Computed values

| Compound | Space group | Case | Theory | Enthalpy of formation [eV atom⁻¹] | experimental value |
|---|---|---|---|---|---|
| TlOs2O8P | I4/mmm | - | r2SCAN | -1.5 | - |
| K3ON3 | P2_1/c | - | r2SCAN+rVV10 | -0.6 | - |
| FeGd2I2 | R-3m | - | r2SCAN+rVV10 | -0.7 | - |
| CoMnSe2 | R3m | - | r2SCAN+rVV10 | -0.6 | - |
| LuInN2 | Pmc21 | - | HSEsol | -0.9 | - |
| PtTmSb | F-43m | - | PBE | -1.2 | - |
| OsFePb2O6 | R3 | - | r2SCAN+rVV10 | -1.4 | - |
| SbB3O6 | C2 | - | PBE | -2.1 | - |
| TiZrSr2O6 | I4/m | - | r2SCAN | -3.5 | - |
| Fe2La2As3 | P2/c | - | r2SCAN | -1.0 | - |
| BaGdCo2O5 | P4/mmm | - | r2SCAN | -2.3 | - |
| MnNaAs | P4/nmm | - | HSE06 | -0.7 | - |
| Cr3Be4O13 | P-43m | - | r2SCAN+U | -2.0 | - |
| SnCs2Sb2S6 | P-3 | - | r2SCAN+rVV10 | -0.8 | - |
| glaserite-type Mo2NaCs3O8 | - | - | r2SCAN | -2.3 | formation enthalpy -3000 kJ/mol for Mo2NaCs3O8, or -2.22 eV/atom (glaserite type, powder, 298.15 K, solution calorimetry in 2 M HNO3) |
| ZnCuSr2O4 | P4/mmm | - | r2SCAN | -2.0 | - |
| OsMnVSi | F-43m | - | r2SCAN | -0.5 | - |
| MnCO3 | P6_322 | - | r2SCAN+U | -1.8 | MnCO3 (R-3c): formation enthalpy -208.6 kcal/mol (crystalline) |
| VNiRb2Cl6 | Fm-3m | - | r2SCAN+rVV10 | -1.8 | - |
| Ga2S3 | P2_1/c | - | r2SCAN+D4 | -0.8 | Ga2S3 (Cc): formation enthalpy -516.3 kJ/mol (298 K) |
| AuKTe | P-6m2 | - | PBE | -0.7 | - |
| GdYF6 | Pmc21 | - | r2SCAN | -4.4 | - |
| NbMnCo2As2 | I-42d | - | PBE | -0.3 | - |
| paraelectric TaLiO3 | - | - | r2SCAN | -2.9 | TaLiO3 (hexagonal, R3c): formation enthalpy -1419.2 kJ/mol (298 K) |
| Mg3Nd | R-3m | treated as non-magnetic | PBE | -0.1 | - |
| Ti2CoNiO6 | R3 | - | r2SCAN+U | -2.5 | - |
| Pb2ZrTiO6 | P4mm | - | HSE06 | -2.5 | - |
| Ga5IrBa5 | P-6m2 | - | r2SCAN | -0.4 | - |
| Tl2PdI2Br4 | I4/mmm | - | r2SCAN+rVV10 | -0.6 | - |
| Mn6Au2Sn | Cmcm | - | r2SCAN | -0.2 | - |
| TiBeCa3N4 | P-1 | - | r2SCAN | -1.3 | - |
| MnBi4S7 | C2/m | - | PBE | -0.4 | - |